## YMn2Al5 (I4/mmm)
r2SCAN + spin-orbit coupling results
m_orb(Mn) for M ∥ c: 0.017 μB
m_orb(Mn) for M ∥ a: 0.014 μB

## LaOBr (P4/nmm), on the r2SCAN structure
G0W0 from PBE results
calculated direct band gap: 6.03 eV
experiment: band gap = 5.35 eV (powder, diffuse reflectance)

## CdSeO4·H2O (P21/c), at 300 K
r²SCAN results
four-phonon scattering as a percentage of all scattering of heat-carrying phonons: 12
percentage of κ_lat carried by phonon coherences: 19

## Au2Ni15La2 (R-3m)
r2SCAN + spin-orbit coupling results
MAE per unit volume: 0.80 MJ/m³
magneto-crystalline anisotropy energy E_MCA: 0.086 meV per magnetic atom
anisotropy field Ba: 6.4 T
dimensionless magnetic hardness (κ): 3.19
BH_max limit: 20 kJ/m³

## HgYbK2F6 (C2)
r²SCAN results
Fermi-level density of states g(EF) in the presence of SOC: 0.23 per eV per atom

## Zn3Au2Hf (P6/mmm)
r²SCAN results
zz component of the Hf electric-field-gradient tensor in its principal axis system: 22.5 ×10²¹ V/m²
unsigned quadrupole coupling constant (QCC) of Hf: 1835 MHz
Hf NQR frequency ν_NQR (highest line): 393 MHz
zz component of the Au electric-field-gradient tensor in its principal axis system: -9.64 ×10²¹ V/m²
ηQ(Au): 0.00

## Al10Ir2La (Cmcm), iridium-193 Mössbauer spectra
r²SCAN results
QS(Ir): 0.83 mm/s
zz component of the Ir electric-field-gradient tensor in its principal axis system: 5.19 ×10²¹ V/m²
ηQ(Ir): 0.50

## Au2NdSi2 (I4/mmm), gold-197 Mössbauer spectra
r²SCAN results
QS(Au): -1.27 mm/s
zz component of the Au electric-field-gradient tensor in its principal axis system: -11.9 ×10²¹ V/m²
ηQ(Au): 0.00

## IrTiBaO6 (P312), iridium-193 Mössbauer spectra
r²SCAN results
QS(Ir): 0.28 mm/s
zz component of the Ir electric-field-gradient tensor in its principal axis system: 1.81 ×10²¹ V/m²
ηQ(Ir): 0.35

## CaLaPtAu (Amm2)
r²SCAN results
zz component of the Pt electric-field-gradient tensor in its principal axis system: -20.9 ×10²¹ V/m²
ηQ(Pt): 0.76
zz component of the Au electric-field-gradient tensor in its principal axis system: -8.55 ×10²¹ V/m²
ηQ(Au): 0.57

## AlCo2Ta2Sb (I-42d)
HSE06 + spin-orbit coupling results
undoped Seebeck coefficient at 600 K: -115 uV/K

## CuMnInSe3 (Cm)
r²SCAN results
spin-wave velocity along the slowest direction: 1.2 km s⁻¹

## Ba2AgB2O6 (C2/m)
r2SCAN shifted to the HSE06 gap results
refractive index at 589 nm: 3.16

## InTa6Cl18 (R-3)
r²SCAN results
magnetization M: 0.0 μB/atom

## Pb2O3 (Cmcm)
HSE06 + spin-orbit coupling results
Seebeck coefficient at zero doping and 900 K with 1/τ(E) ∝ DOS(E): -1027 uV/K

## Gd2CoGe2 (C2/m)
r²SCAN results
minimum cobalt–germanium bond distance d_min: 2.40 Å
minimum gadolinium–germanium bond distance d_min: 2.94 Å

## VPd4Cu (Pmmm)
r2SCAN + spin-orbit coupling results
m_orb(V) for M ∥ a: 0.025 μB
m_orb(V) for M ∥ c: 0.007 μB

## Zn4B6O13 (I-43m), germanium substitutional on boron (Ge(B)), in the growth that favours it most
r2SCAN with HSE06 band edges results
ΔEf(q = +1) with the Fermi energy at the VBM: -1.90 eV

## In2AuSe (Cmc21)
r2SCAN+rVV10 results
zz component of the Au electric-field-gradient tensor in its principal axis system: 18.1 ×10²¹ V/m²
ηQ(Au): 0.29
unsigned quadrupole coupling constant (QCC) of Au: 239 MHz
Au NQR frequency ν_NQR (highest line): 121 MHz

## TiCoIr2 (P4/mmm)
r²SCAN results
antiferromagnetic ordering temperature: 380 K

## Zn2CuPtBa4 (Amm2)
r2SCAN+rVV10 results
convex hull distance ΔE_hull: 18 meV atom⁻¹
E_coh: 3.16 eV atom⁻¹
density of states at the Fermi energy: 0.77 per eV per atom
unenhanced Sommerfeld coefficient γ: 14.56 mJ/(mol K²)
density ρ: 5.33 g/cm³

## Bi3LaS6 (P21/m)
HSE06 + spin-orbit coupling results
intrinsic Seebeck coefficient along the direction of highest electrical conductivity at 600 K: -296 uV/K
S (undoped, second-best conducting axis, 600 K): -577 uV/K
undoped Seebeck coefficient along the third-best conducting direction at 600 K: 467 uV/K

## ZnIr2Fe (C2/m)
r2SCAN + spin-orbit coupling results
iridium orbital moment m_orb for the [1 0 0.53] spin direction: 0.020 μB
m_orb(Ir) for M ∥ b: 0.048 μB

## BaSbTe2F (P4/nmm)
r2SCAN+rVV10 shifted to the HSE06 gap results
direct optical absorption onset E_onset at 10 μm⁻¹: 0.54 eV

## Al3Pd2Ce (P6/mmm)
r²SCAN results
energy of the lowest-lying plasmon: 14.52 eV

## Fe2YBa3O8 (P-3m1)
r²SCAN results
quadratic spin-wave dispersion coefficient: 97 meV Å²
exchange stiffness parameter: 1.5 pJ/m

## PtRhTi2 (C2/m)
r²SCAN results
zz component of the Pt electric-field-gradient tensor in its principal axis system: -3.20 ×10²¹ V/m²
ηQ(Pt): 0.77

## BaIrCu2 (R-3m)
r²SCAN results
unsigned quadrupole coupling constant (QCC) of Ir: 365 MHz
Ir NQR frequency ν_NQR (highest line): 183 MHz

## IrZnAgF6 (P-31c)
r²SCAN results
zz component of the Ir electric-field-gradient tensor in its principal axis system: -4.20 ×10²¹ V/m²
ηQ(Ir): 0.00
unsigned quadrupole coupling constant (QCC) of Ir: 82.8 MHz
Ir NQR frequency ν_NQR (highest line): 41.4 MHz

## VAgTeO6 (P-31c)
GW (G0W0 from HSE06) results
calculated energy gap: 1.4 eV

## YSbS3 (P21/m)
r2SCAN+rVV10 and r2SCAN results
electron polaron effective mass: 1.2 m_0

## AlGaSbAs (R3m)
HSE06 + spin-orbit coupling results
intrinsic σ/τ at 300 K: 0.28 ×10¹⁸ per Ω m s
intrinsic σ/τ at 600 K: 0.92 ×10¹⁸ per Ω m s
intrinsic σ/τ at 900 K: 1.9 ×10¹⁸ per Ω m s